First-principles data

The (11-20) facet of rhombohedral NbLiO3 (R3c) (5.2 Å film) was studied in HSE06@PBE, where its CBM depth below vacuum equals 2.08 eV. Measurements on NbLiO3 (R3c) find an electron affinity of 1.5 eV. Within r2SCANh, the (100) surface of BaBiO2Cl (Cmcm) (11.6 Å film) is found to have a calculated energy band gap of 3.06 eV. Experimentally, bulk BaBiO2Cl (Cmcm) has a band gap of 3.71 eV (powder, UV-vis diffuse reflectance). Within DFT-LDA, a freestanding sheet of NiPS3 (C2/m) (2 layers) (remark: not the ground state) is found to have a net magnetization of 0.00 μB per atom. A thin (111)-oriented layer of AlZr3 (about 8 Å thick) was studied in r²SCAN, where its workfunction equals 4.06 eV. AlCuCo (F-43m) was studied in GGA-PBEsol, where its heat of formation equals 0.23 eV atom⁻¹. Hf3Mo2WC3N3 (P31m) was studied in r²SCAN (remark: doubtful: it includes the strain energy of another functional's geometry), where its formation energy referenced to the P3m1 phases of HfMoCN and HfWCN equals -0.886 meV atom⁻¹. The (001) facet of Ag (6.2 Å film) was studied in GGA-PBE, where its mean NN distance equals 2.903 Å, its slab thickness d between the centres of the outermost atoms equals 4.064 Å and its minimum distance between any two atoms equals 2.903 Å. PtTiSi2 (Pmn2_1) was studied in r²SCAN, where its cell parameter a equals 3.990 Å, its b equals 5.661 Å, its lattice parameter c equals 5.094 Å, its volumetric mass density equals 8.635 g/cc, its mean NN distance equals 2.544 Å and its minimum distance between any two atoms equals 2.515 Å.